Computed values

| Crystal | Space group | System | Method | Result | experiment |
|---|---|---|---|---|---|
| BeTe | F-43m | +1.6% biaxial strain in the (111) plane, other dimensions held | LDA | directional harmonic mean hole mass ⟨1/m_h*⟩⁻¹ 0.293 m₀ | - |
| Ga₂AlAg₃S₆ | P31c | - | HSE06 | calculated lowest direct bandgap 2.308 eV | - |
| Heusler FeCo2Ge | Fm-3m | -1% biaxial strain in the (110) plane | GGA-PBEsol | atomic volume 11.2 Å³ per atom | - |
| Sn2MnTe4 | R-3m | - | rev-vdW-DF2 | atomic volume 29.9 Å³ per atom | - |
| InLaS₂ | R-3m | under 1.5 GPa pressure | HSE06 | electron band mass 0.95 m₀ | - |
| zinc-blende indium antimonide | - | - | PET-MAD-S 1.6 (machine-learned potential) | atomic volume 35.0 Å³ per atom | volume = 33.85 Å³/atom (diffraction) |
| GaIn₄B₂P₇ | Imm2 | - | mTASK | optical absorption threshold at 10 per micron 2.941 eV; 589 nm reflectivity 28.13 %; n(589 nm) 3.256; 589 nm extinction coefficient 0.088; n(193 nm) 2.263; 193 nm extinction coefficient 2.788 | - |
| AsRhF₆ | R-3 | - | HSE06 | atomic volume 14.1 Å³ per atom | - |
| PbInZn₄Si₂As₈ | Amm2 | +1% strain applied along the [010] axis | r²SCAN | atomic volume 23.6 Å³ per atom | - |
| MgNb3Ir2NiIn2 | Amm2 | - | r²SCAN | mass density 10.83 g/cm³; average nearest-neighbor distance ⟨d_NN⟩ 2.671 Å; lattice parameter along the a axis 2.974 Å; lattice parameter b 13.14 Å; cell parameter along the c axis 7.657 Å; average distance from the Nb site to its 13 nearest neighbors 2.931 Å | - |
| Al₅Co₄Ti | P4/mmm | - | HSE06 | density of states within about 0.2 eV of the Fermi energy 0.189 states/eV per atom | - |
| Al₂Ag₄Y₃ | C2/m | - | r²SCAN | atomic volume 21.8 Å³ per atom | - |